copper (Cu) [Fm-3m], (221) slab, unreconstructed (111) vicinal / LDA on rescaled PBEsol geometries (remark: not checked against measurements) / work function 4.9 eV [experimental value: Cu (Fm-3m): work function = 4.65 eV (clean metal electrode)]
diplatinum silicide (Pt2Si) [I4/mmm], (103) slab, outer planes as cut: Si/Pt/Pt/Si at depths of 0.0/0.4/1.3/1.8 Å, axes: 4.0 × 4.0 × 6.0 Å / r2SCAN+rVV10//rev-vdW-DF2 (remark: not checked against measurements) / work function 5.0 eV [experimental value: Pt2Si (I4/mmm): work function = 5.6 eV (approximate mid-value of reported values)]
tantalum trialuminide (Al3Ta) [I4/mmm], (100) slab, axes: 3.8 × 3.8 × 8.6 Å / rev-vdW-DF2 (remark: not checked against measurements) / work function 4.5 eV [experimental value: Al3Ta (phase not stated): work function = 3 eV (1500 K, approximate)]
NbSi2 [P6422], (10-10) surface, outer planes as cut: Si2/Si/Nb2/Si at depths of 0.0/0.7/1.4/2.2 Å / optB88-vdW//rev-vdW-DF2 (remark: not checked against measurements) / work function 4.6 eV [experimental value: NbSi2 (P6222): work function = 4.18 eV (298 K)]
W(110) with Cr in a quarter of its top layer / RPBE (remark: the slab's magnetism may be an artefact; the added element's arrangement is assumed) / work function 4.6 eV
molybdenum disilicide (MoSi2), (2 1 -1) facet, C11b structure, unreconstructed, vicinal to (110), second lowest-energy edge termination in PBEsol at midway chemical potentials, whose least coordinated atom is Si with 5 neighbours, with 1 more Si atom per period than the crystal and its terraces would have / LDA on rescaled PBEsol geometries (remark: not checked against measurements) / work function 5.2 eV
nickel disilicide (NiSi2) [Fm-3m], (210) slab, outer planes as cut: Si2/Ni/Si2/Ni at depths of 0.0/0.6/1.2/1.8 Å / RPBE//rev-vdW-DF2 (remark: not checked against measurements) / work function 4.7 eV [experimental value: NiSi2 (Fm-3m): work function = 5.03 eV]
iridium monosilicide (IrSi) [Pnma], (201) slab, outer planes as cut: IrSi/Ir/Si/Si at depths of 0.0/0.2/0.6/0.9 Å, axes: 5.6 × 3.3 × 6.3 Å / r2SCAN+rVV10//rev-vdW-DF2 (remark: not checked against measurements) / work function 4.8 eV [experimental value: IrSi (Pnma): work function = 5.08 eV (photoemission in UHV)]
titanium disilicide (TiSi2) [Fddd], (111) slab, outer planes as cut: Ti/Si/Si/Si at depths of 0.0/0.3/1.3/1.5 Å, axes: 4.8 × 8.3 × 8.5 Å / RPBE//rev-vdW-DF2 (remark: not checked against measurements) / work function 3.2 eV [experimental value: TiSi2 (Fddd): work function = 4 eV]
Cu_ML/Ta(110) (pseudomorphic) / RPBE (remark: the added element's arrangement is assumed) / work function 3.5 eV
CoSi2, (132) surface, fluorite structure, unreconstructed, terrace ending in a whole Si-Co-Si layer, vicinal to (111), third lowest-energy edge termination in PBEsol at midway chemical potentials, whose least coordinated atom is Co with 4 neighbours, with 1 fewer Si atom per period than the crystal and its terraces would have / LDA on rescaled PBEsol geometries (remark: not checked against measurements) / work function 4.8 eV
zirconium disilicide (ZrSi2) [Cmcm], (130) slab, outer planes as cut: Si/Zr/Si/Si at depths of 0.0/0.1/0.3/1.7 Å, axes: 3.7 × 14.8 × 3.7 Å / RPBE//rev-vdW-DF2 (remark: not checked against measurements) / work function 3.5 eV [experimental value: ZrSi2 (Cmcm): work function = 3.9 eV (approximate mid-value of reported values)]
Ru(0001) with Mo in a quarter of its top layer / r2SCAN+rVV10 (remark: the added element's arrangement is assumed) / work function 5.1 eV
ZrAl3 [I4/mmm], (001) surface, outer planes as cut: Al/Zr/Al2/Zr at depths of 0.0/0.1/2.2/4.2 Å, axes: 4.0 × 4.0 × 17.3 Å / r2SCAN+rVV10//rev-vdW-DF2 (remark: not checked against measurements) / work function 4.2 eV [experimental value: ZrAl3 (phase not stated): work function = 3.31 eV (1400 K, approximate)]
CuAl [C2/m], (310) surface, outer planes as cut: Cu/Cu/Al/Al at depths of 0.0/0.3/0.6/0.7 Å, axes: 12.1 × 4.1 × 6.9 Å / optB88-vdW//rev-vdW-DF2 (remark: not checked against measurements) / work function 4.6 eV
nickel monosilicide (NiSi) [Pnma], (102) slab, outer planes as cut: Ni/Si/Ni/Si2 at depths of 0.0/0.5/0.6/0.9 Å, axes: 5.2 × 3.4 × 5.6 Å / RPBE//rev-vdW-DF2 (remark: not checked against measurements) / work function 4.5 eV [experimental value: NiSi (Pnma): work function = 4.82 eV]
(0001) surface of osmium / RPBE / work function 5.2 eV
bare cubic TaN(100), distorted / r2SCAN+rVV10 (remark: the thin slab distorts; the surface is metastable, as it has a lower form) / work function 3.4 eV
ruthenium aluminide (RuAl) [Pm-3m], (2 -1 1) facet, unreconstructed, vicinal to Al-ended (100), second lowest-energy edge termination in PBEsol at midway chemical potentials, whose least coordinated atom is Al with 4 neighbours, with 1 more Al atom per period than the crystal and its terraces would have / LDA on rescaled PBEsol geometries (remark: not checked against measurements) / work function 4.2 eV
Ti(0001) under 3% of biaxial compression / DFT (PBEsol) (remark: the program warned about an electronic state; the clean slab's structure differs between functionals) / work function 4.5 eV
Ir(111) surface alloy with 25 at.% Pt in the outermost layer / r2SCAN+rVV10 (remark: the added element's arrangement is assumed) / work function 5.6 eV
HfSi [Pnma], (210) surface, outer planes as cut: Hf2/Si2/Si2/Hf2 at depths of 0.0/0.2/1.9/2.0 Å, axes: 6.9 × 3.8 × 5.2 Å / rev-vdW-DF2 (remark: not checked against measurements) / work function 3.9 eV
platinum silicide (PtSi) [Pnma], (201) slab, outer planes as cut: Si/Pt/PtSi/PtSi at depths of 0.0/0.3/0.6/1.7 Å, axes: 5.7 × 3.6 × 6.0 Å / r2SCAN+rVV10//rev-vdW-DF2 (remark: not checked against measurements) / work function 5.0 eV [experimental value: PtSi (Pnma): work function = 4.97 eV]
molybdenum (Mo) [Im-3m], (3 3 -2) facet, unreconstructed (110) vicinal / RPBE on rescaled PBEsol geometries (remark: not checked against measurements) / work function 3.8 eV
Rh2Si(012) surface [Pnma], outer planes as cut: Rh/Rh/Si/Si at depths of 0.0/0.1/0.3/0.5 Å, axes: 5.5 × 3.9 × 7.4 Å / rev-vdW-DF2 (remark: not checked against measurements) / work function 4.9 eV
Ni2Al3(01-11) surface [P-3m1], outer planes as cut: Al/Ni/Al/Al at depths of 0.0/0.5/0.9/1.9 Å, axes: 4.0 × 4.0 × 4.9 Å / rev-vdW-DF2 (remark: not checked against measurements) / work function 4.6 eV
vanadium trialuminide (VAl3) [I4/mmm], (112) slab, axes: 3.8 × 3.8 × 8.3 Å / rev-vdW-DF2 (remark: not checked against measurements) / work function 4.5 eV
RhSi [Pnma], (201) surface, outer planes as cut: Si/Rh/RhSi/RhSi at depths of 0.0/0.3/0.6/1.6 Å, axes: 5.6 × 3.1 × 6.4 Å / optB88-vdW//rev-vdW-DF2 (remark: not checked against measurements) / work function 4.9 eV
Co(0001) with Ni in a quarter of its top layer / RPBE (remark: the added element's arrangement is assumed) / work function 4.7 eV
tungsten disilicide (WSi2) [I4/mmm], (112) slab, outer planes as cut: W/Si/Si/W at depths of 0.0/0.7/1.3/2.0 Å, axes: 3.2 × 3.2 × 7.9 Å / rev-vdW-DF2 (remark: not checked against measurements) / work function 4.1 eV [experimental value: WSi2 (I4/mmm): work function = 4.7 eV (300 K)]
VSi2 [P6222], (10-10) surface, outer planes as cut: Si2/V/Si2/Si at depths of 0.0/0.6/1.3/1.9 Å / rev-vdW-DF2 (remark: not checked against measurements) / work function 4.9 eV [experimental value: VSi2 (P6222): work function = 3.2 eV (298 K)]
CuAl2 [I4/mcm], (211) surface, outer planes as cut: Cu/Cu/Al/Al at depths of 0.0/1.2/1.4/1.7 Å, axes: 6.0 × 6.0 × 4.9 Å / RPBE//rev-vdW-DF2 (remark: not checked against measurements) / work function 3.9 eV